DFT results

- chalcostibite CuSbS<sub>2</sub>, +1% uniaxial deformation along [001]: r2SCAN meta-GGA lowest zone-center optical phonon frequency (negative if imaginary) 35.50 cm⁻¹, directionally averaged lattice thermal conductivity κ<sub>L</sub> at 300 K 3.219 W/m·K, average lattice thermal conductivity of the isotopically pure crystal at 300 K 3.229 W/m·K; vs lab value: unstrained CuSbS2 (Pnma): thermal conductivity 1.5 W/(m K) (300 K)
- MoC (Cmcm), at 4 GPa: HSE06 hybrid DFT lowest zone-center optical phonon frequency (negative if imaginary) 139.1 cm⁻¹
- BeS (P-3m1, trigonal), -3% (0001) biaxial strain, out-of-plane dimension fixed: HSE06+D3 lowest zone-center optical phonon frequency (negative if imaginary) 176.9 cm⁻¹
- La<sub>2</sub>YMgO (P4/mmm, tetragonal): MACE-MPA-0 (machine-learned potential) lowest zone-center optical phonon frequency (negative if imaginary) 60.26 cm⁻¹